## Gd(TeO3)F (P21/m)
DFT-r2SCAN results
magnetization: 0.74 T

## TaNi15Sb4 (P4/mmm)
DFT-r2SCAN results
magnetization: 0.11 T
spin polarization of the density of states at the Fermi level: 6 %

## V3Mn5 (Cmmm)
DFT-r2SCAN results
magnetization: 0.53 T
spin polarization of the density of states at the Fermi level: 80 %

## Rb4Sc3UTe8 (R-3m)
r2SCAN+rVV10 results
magnetization: 0.062 T

## La5Sc4Ge4 (I4/m)
DFT-r2SCAN results
magnetization: 0.19 T
spin polarization of the density of states at the Fermi level: 7 %

## Y6In2Ga (P-62m)
DFT-r2SCAN results
magnetization: 0.19 T
spin polarization of the density of states at the Fermi level: 55 %

## Sr8InGa2 (C2/m)
DFT-r2SCAN results
magnetization: 0.026 T
spin polarization of the density of states at the Fermi level: 93 %

## Tl4CaPu3O12 (Im-3m)
r2SCAN+U results
magnetization: 0.22 T

## MoFe3 (Pm-3n)
DFT-r2SCAN results
magnetization: 1.35 T
spin polarization of the density of states at the Fermi level: -61 %

## Y3MgCo8 (R3m)
DFT-r2SCAN results
magnetization: 0.64 T
spin polarization of the density of states at the Fermi level: -52 %

## SrRh(BO3)2 (R-3)
DFT-r2SCAN results
magnetization: 0.10 T
spin polarization of the density of states at the Fermi level: -100 %

## Rh2MnPb (Fm-3m)
DFT-r2SCAN results
magnetization: 0.91 T
spin polarization of the density of states at the Fermi level: 58 %
lab value: saturation moment per atom = 1.03 μB (L2_1)

## NaMgZnF6 (P4_2nm)
DFT-r2SCAN results
magnetization: 0.11 T
spin polarization of the density of states at the Fermi level: -100 %

## G-phase Sc6Ni7Al16
DFT-r2SCAN results
magnetization: 0.054 T
spin polarization of the density of states at the Fermi level: 7 %

## BaAgCuF6 (P312)
DFT-r2SCAN results
magnetization: 0.16 T

## LaEuH5 (I4_1md)
DFT-r2SCAN results
magnetization: 0.93 T
spin polarization of the density of states at the Fermi level: 87 %

## Fe2MnGe (F-43m)
DFT-r2SCAN results
magnetization: 1.96 T
spin polarization of the density of states at the Fermi level: -33 %
lab value: Fe2MnGe (hexagonal DO19, P63/mmc): saturation moment per atom = 1.255 μB (5 K, vibrating sample magnetometry)

## Eu2UF8 (I4/mmm)
r2SCAN+U results
magnetization: 1.00 T
spin polarization of the density of states at the Fermi level: 100 %

## AgNi2Cl6 (P-31m)
r2SCAN+U results
magnetization: 0.19 T
spin polarization of the density of states at the Fermi level: 100 %

## Fe4NiIrSi2 (P-4m2)
DFT-r2SCAN results
magnetization: 1.34 T
spin polarization of the density of states at the Fermi level: 14 %

## CoU2S5 (C2/c)
DFT-r2SCAN results
magnetization: 0.37 T
spin polarization of the density of states at the Fermi level: 100 %

## FePd4Cu3 (C2/m)
DFT-r2SCAN results
magnetization: 0.43 T
spin polarization of the density of states at the Fermi level: -35 %

## Co3OF5 (Cm)
r2SCAN+U results
magnetization: 0.11 T

## C12H12Br4CuN2 (P-1)
r2SCAN+rVV10 results
magnetization: 0.031 T